Lattice constant c, by material and method

Sr2CuInO3S (P4/nmm). Calculations give 15.55 Å with HSE06 and 15.54 Å with r²SCAN. Measurements give 15.528 Å (powder XRD).

CaRh2P2 (I4/mmm). Calculations give 9.652 Å with PBEsol, 9.732 Å with PBE and 9.671 Å with r²SCAN. Measurements give 9.655 Å (ThCr2Si2-type collapsed tetragonal, single crystal, X-ray diffraction).

beta-CaB2H8 (P42/m). Calculations give 4.311 Å with PBEsol, 4.374 Å with r²SCAN and 4.359 Å with HSE06. In the lab it is 4.366 Å (β).

Ba2Cu2NiO2Se2 (I4/mmm). Calculations give 20.36 Å with PBEsol. Measurements give 19.445 Å (powder XRD).

umangite (Cu3Se2). Calculations give 4.333 Å with PBEsol, 4.374 Å with PBE and 4.323 Å with r²SCAN. Experiment gives 4.276 Å (umangite, tetragonal) and 4.282 Å (umangite).

rhombohedral perovskite LaGaO3. Calculations give 13.46 Å with PBE, 13.32 Å with HSE06 and 13.16 Å with LDA. Experiment gives 13.54 Å (high-temperature, LaAlO3 type, high-temperature phase, hexagonal axes).

Hf3Si2 (P4/mbm). Calculations give 3.568 Å with LDA, 3.678 Å with PBE0 and 3.606 Å with PBEsol. In the lab it is 3.671 Å (U3Si2 type) and 3.66 Å (powder, Debye-Scherrer X-ray diffraction).

Gd2CN2O2 (P-3m1). Calculations give 8.167 Å with PBEsol. Measurements give 8.231 Å (powder X-ray diffraction).